Simulation summary

1. rhombohedral potassium vanadium chloride (KVCl6) in R-3: DD-RSH-CAM theoretical bandgap 2.87 eV
2. rhombohedral aluminum telluride (AlTe) in R-3m: DFT-HSE06 theoretical bandgap 1.59 eV
3. tetragonal sodium nickel carbide (Na2NiC6) in P4/mmm: DFT-HSE06 theoretical bandgap 2.98 eV
4. monoclinic silver zinc gallium sulfide (AgZnGaS3) in Cm: DFT-HSE06 theoretical bandgap 1.93 eV
5. tetragonal Si16BC14N in P-42m: DFT-HSE06 theoretical bandgap 1.90 eV
6. hexagonal yttrium niobium oxide (YNb3O6) in P6322: G0W0 with spin-orbit coupling theoretical bandgap 2.25 eV
7. HfTaO3N in Cm: DFT-r2SCAN theoretical bandgap 2.91 eV [experimental value: Ta0.5Hf0.5N0.5O1.5 (alloy, P21/c): band gap = 2.27 eV (diffuse reflectance)]
8. orthorhombic magnesium aluminum niobium oxide (MgAl2Nb4O10) in Pnnm: DFT-HSE06 theoretical bandgap 1.87 eV
9. monoclinic hafnium telluride (HfTe4) in P21/m: vdW-DF3-opt2 theoretical bandgap 0.15 eV
10. orthorhombic Cs3Au7 intermetallic in Cmmm: r2SCAN+rVV10 theoretical bandgap 0.00 eV
11. triclinic CsZr2Ti3NbO13 in P-1: r2SCANh theoretical bandgap 4.72 eV
12. cubic Sm3Au3Bi4 intermetallic in I-43d: DFT-HSE06 (remark: 4f levels left out) theoretical bandgap 0.73 eV
13. hexagonal yttrium zinc silicide (YZnSi) in P63/mmc: DFT-r2SCAN theoretical bandgap 0.00 eV
14. Lu2Y2C3 in I213: DFT-HSE06 theoretical bandgap 1.20 eV
15. orthorhombic CuSeO3 in Pnma: r2SCAN+U theoretical bandgap 2.04 eV [experimental value: CuSeO3 (phase not stated): band gap = 3.9 eV]
16. hexagonal titanium germanide (Ti5Ge3) in P63/mcm: DFT-r2SCAN theoretical bandgap 0.00 eV [experimental value: band gap = 0 eV (metallic, no gap)]